Compound & Space group & System & Functional & Remark & Calculated bandgap [eV] & observed \\
\hline
trigonal MoNb$_{3}$S$_{4}$Se$_{4}$ & P3m1 & - & PBE+D3(BJ) & - & 0.0 & - \\
cubic Zn$_{2}$SSe & F$\bar{4}$3m & - & HSE06 & - & 2.6 & - \\
tetragonal La$_{2}$Bi & I4/mmm & - & LDA & - & 0.0 & - \\
monoclinic ZrSi$_{5}$C$_{3}$Ge$_{3}$ & Pm & at p = 4 GPa & PBEsol & - & 0.0 & - \\
FeIr3Ni3Ge & P4mm & - & PBEsol & not the ground state & 0.0 & - \\
Na2Mg2CSe & Pmm2 & - & PBE+D3 & - & 0.0 & - \\
Sc2Ti2S7 & C2/m & - & HSE06 & - & 1.4 & - \\
Cs2Pb2Br5I & Cmmm & - & PBE & - & 1.5 & - \\
trigonal lanthanum lutetium oxide (LaLuO$_{3}$) & P3m1 & ε$_{biax}$ = +2.4% in the (0001) plane, all other strains zero & HSE06@PBE & - & 5.7 & LaLuO3 (Pnma): optical gap 5.6 eV (at an unstated temperature, on a single crystal) \\
orthorhombic ZrW$_{2}$VSi$_{4}$ & Pmm2 & at p = 4 GPa & LDA & - & 0.0 & - \\
orthorhombic TiSnO$_{4}$ & Pnc2 & - & r²SCAN0 & - & 5.7 & - \\
tetragonal Pb$_{5}$S$_{2}$Se$_{2}$Te & I$\bar{4}$m2 & - & SCAN & - & 0.3 & - \\
trigonal Mg$_{2}$PbZn$_{3}$Te$_{6}$ & P3m1 & - & HSE06@PBE & - & 1.6 & - \\
cubic NbW & Pm$\bar{3}$m & - & PBE+SOC & - & 0.0 & - \\
cubic potassium manganese trifluoride & - & ferromagnetically ordered & rev-vdW-DF2+U & - & 2.7 & - \\
monoclinic GeSiO$_{4}$ & C2 & at p = 6 GPa & PBE & - & 4.3 & - \\